Simulation summary

Task: estimate the DFT-PBE result for a (110)-oriented CsCl-type ruthenium aluminide surface (8.5 Å film).
Answer: electron work function 4.68 eV

Task: estimate the PET-OMat-S (machine-learned potential) result for the (11-20) surface of NiCuAl (space group P3m1) (5.4 Å film).
Answer: surface energy γ 1.51 J/m^2

Q: What does DFT-PBEsol give for a (010)-oriented ordered Sc0.4In0.4Al0.2N surface (space group Imm2, orthorhombic) (9.1 Å film)?
A: The EA is 3.14 eV.

Measurements on WSSe (alloy, P63/mmc) find an optical gap of 1.77 eV (1 layer, micro-photoluminescence peak).
Q: What does HSE06@PBE give for WSSe (space group R3m, rhombohedral)?
A: The calculated E_g^dir is 2.337 eV.

Q: What does optB86b-vdW give for PdIn (space group Pm-3m)?
A: The N(E) within ~0.2 eV of E_F is 0.358 states/eV per atom and the avg. Fermi velocity v_F is 10.20 10⁵ m/s.

Q: What does PBE+D3(BJ) give for a sheet of NiNb2S5 (space group Cmcm, orthorhombic) (1 layer)?
A: The ⟨d_NN⟩ is 2.337 Å, the vertical distance between the top and bottom atoms is 4.068 Å, the cell length a is 3.358 Å and the lattice constant b is 15.02 Å.

Task: estimate the PW91 result for ZrSnGeSi3N8 (space group Pm).
Answer: E_f -0.70 eV/atom

Task: estimate the DFT-PBEsol result for HfZr2Si3N8 (space group P1, triclinic).
Answer: effective mass of electrons 1.05 m0

Q: What does DFT-r2SCAN give for a (100)-oriented GaAl2P3 surface (space group I-4m2, tetragonal) (7.7 Å film)?
A: The ionization potential is 5.92 eV.

Task: estimate the DFT-PBE result for the (110) surface of IrPd (space group P4/mmm) (9.7 Å film).
Answer: surface energy γ 2.12 J/m^2

Q: What does DFT-PBE give for CsGeBr2Cl (space group Cm)?
A: The mean atomic volume is 36.6 A^3/atom.

Q: What does HSE06@PBE give for the (001) surface of monoclinic HfO2 (space group P21/c) (5.3 Å film)?
A: The ionization potential is 8.32 eV.